Simulation summary

formula & symmetry & case & method & remark & result & measured \\
\hline
B1 cesium fluoride & - & - & HSE & - & calculated bandgap 7.38 eV & band gap = 9.9 eV (rocksalt) \\
(101) CsPt$_2$P$_2$ surface & I4/mmm & - & r²SCAN & perhaps lowered by a distortion & surface energy per unit area 0.24 J/m^2 & - \\
Ca$_3$Au & Pnma & - & GGA-PBE & - & calculated bandgap 0.00 eV & - \\
(100) CaPdSi$_3$ surface & I4mm & - & r²SCAN & - & surface energy per unit area 0.88 J/m^2 & - \\
stannite Cu2ZnSiTe4 & I-42m & - & r²SCAN+rVV10 & - & crystal density 5.80 g/cm³; energy relative to competing phases 9 meV atom⁻¹; E$_{coh}$ per atom 3.30 eV atom⁻¹ & density = 5.77 g/cm³ (stannite, 300 K, X-ray) \\
BaLaAu & Cmcm & - & GGA-PBE & - & ΔH$_f$ -0.48 eV atom⁻¹ & - \\
Li$_{11}$Ta$_3$O$_{12}$F$_2$ & P1 & - & r²SCAN+rVV10 & - & mean atomic volume 9.0 Å3/atom & - \\
Er2ZrNi2 & R-3 & - & r²SCAN & 4f moments left out & net magnetic moment μ 0.00 μB/atom & - \\
Zr3Pd5 & P4/nmm & - & r²SCAN & - & net magnetic moment μ 0.00 μB/atom & - \\
CsScTe2 & R-3m & - & r²SCAN+rVV10 & - & ΔH$_f$ -1.48 eV atom⁻¹ & - \\
SnGeO4 & P2/c & - & r²SCAN & - & calculated bandgap 2.42 eV & - \\
indium oxyhydroxide (InO(OH)) & Pmn2$_1$ & - & HSE & - & calculated direct gap E$_g$^dir 3.53 eV & optical gap = 3.7 eV (at an unstated temperature, by diffuse reflectance, on a powder) \\
TbSeS & P21/c & - & r²SCAN & - & crystal density 6.89 g/cm³; energy relative to competing phases 35 meV atom⁻¹; DOS at the Fermi level 0.07 per eV per atom & - \\
NaZrAsCl & P4/mmm & - & r²SCAN+rVV10 & - & mean atomic volume 20.6 Å3/atom & - \\
Al2H3F3 & R-3 & - & r²SCAN & - & mean atomic volume 9.7 Å3/atom & - \\
[Zn(SiF$_6$)(pyrazine)2]_n & - & - & our DFT code (rVV10) & - & PLD 3.50 Å; CO$_2$ binding strength 55.5 kJ mol⁻¹; C$_2$H$_2$ binding strength 60.0 kJ mol⁻¹; binding energy of xenon 45.9 kJ mol⁻¹ & - \\
m-HfO$_2$($\bar{1}$11) surface with an additional 2 Cl, 2 F and 2 H (configuration 073700) & - & - & our DFT code (PBEsol) & - & energy relative to the starting structure -2.92 eV & - \\
(001) Ti$_3$N$_2$S surface & P4/nmm & - & r²SCAN & - & surface energy per unit area 0.13 J/m^2 & - \\
Hf$_3$Te$_2$ & I4/mmm & - & r²SCAN+rVV10 & - & crystal density 10.60 g/cm³; energy relative to competing phases -30 meV atom⁻¹; E$_{coh}$ per atom 5.72 eV atom⁻¹; DOS at the Fermi level 0.38 per eV per atom & - \\
RbCu6Sb2 & R-3m & (0001) surface & r²SCAN & - & surface energy per unit area 0.32 J/m^2 & - \\
half-Heusler TiPtSb & - & - & r²SCAN+rVV10 & - & ΔH$_f$ -0.72 eV atom⁻¹ & - \\
Cs3Cu3Nb2Te8 & C2/c & interstitial H & the study of a defect (r²SCAN+rVV10, against HSE06's band edges) & - & defect formation energy (DFE) with E$_F$ at the center of the band gap, under defect-favoring growth conditions 1.87 eV; ΔE$_{form}$(H_i, q = +1) at the VBM 1.11 eV & - \\
Cs$_3$Gd(PO$_4$)$_2$ & P2$_1$ & - & r²SCAN & - & mean atomic volume 19.5 Å3/atom & volume = 19.30 Å³/atom (296 K, diffraction) \\
ThZrIr$_2$Sb$_2$ & P2$_1$/m & - & r²SCAN+D4 & - & calculated bandgap 0.00 eV & - \\
BaSi2 & P4332 & (100) surface & GGA-PBE & - & electron work function 3.18 eV & - \\
wurtzite BP & P63mc & - & r²SCAN & - & net magnetic moment μ 0.00 μB/atom & - \\
cesium lithium tungstate (CsLiWO$_4$) & I$\bar{4}$ & - & r²SCAN & - & crystal density 4.46 g/cm³; E$_{coh}$ per atom 5.51 eV atom⁻¹ & - \\
Ge grown at 825 °C and doped with Ga to 10^20.12 cm⁻³ & - & - & VASP (PBEsol with hybrid band edges) & - & log10 p (cm^-3) 20.12; acceptor transition level relative to the VBM 0.00817 eV; log₁₀(compensating charge density/cm⁻³) 13.43; dopant supersaturation -0.334 eV & - \\
(0001) Cs$_2$Pd$_3$Hg$_5$ surface & R$\bar{3}$m & - & r²SCAN & - & surface energy per unit area 0.07 J/m^2 & - \\
(010) MgTeO$_4$ surface & Cmmm & - & band alignment in G0W0 (on r²SCAN's bands) & - & ionisation energy of the most stable surface (G₀W₀) 9.26 eV; EA (G0W0) 5.63 eV & - \\
Ga$_{17}$In$_{19}$N$_{36}$:Hg (400 nm thick, background doping 1e18 cm⁻³) & - & - & drift-diffusion with HSE06 capture coefficients and PBE+U band edges corrected to HSE06 & - & open-circuit voltage (V$_{OC}$) 1.18 V & - \\
barium metaniobate (BaNb$_2$O$_6$) & Pbam & (010) slab & band alignment in G0W0 (on r²SCAN's bands) & - & ionisation energy of the most stable surface (G₀W₀) 6.76 eV; EA (G0W0) 2.40 eV & - \\